DFT-PBEsol run on rock-salt TaC (Fm-3m), +1% biaxial strain in the (001) plane finished: volume per atom = 11.1 Å³/atom [experiment: unstrained TaC (Fm-3m): volume = 11.04 Å³/atom (diffraction)]
r2SCAN+D3(BJ) run on NaCl-type SrTe finished: volume per atom = 37.1 Å³/atom
PET-OMAD-S (machine-learned potential) run on B3N2As (I-4m2) finished: volume per atom = 8.1 Å³/atom
DFT-r2SCAN run on LiC (lithium carbide) (Immm), at 2 GPa finished: volume per atom = 11.1 Å³/atom [experiment: LiC (Immm) at ambient pressure: volume = 11.99 Å³/atom (diffraction)]
GFN1-xTB (tight binding) run on rock-salt TiC (Fm-3m) finished: volume per atom = 9.8 Å³/atom [experiment: volume = 10.13 Å³/atom (diffraction)]
DFT (LDA) run on rock-salt CsH (Fm-3m) finished: volume per atom = 28.1 Å³/atom [experiment: volume = 32.40 Å³/atom (diffraction)]
EAM (force field) run on intermetallic AgAl3 (R-3m) finished: volume per atom = 16.6 Å³/atom
DFT-r2SCAN run on Hf2TiZrN4 (hafnium titanium zirconium nitride) (I-4m2) finished: volume per atom = 11.3 Å³/atom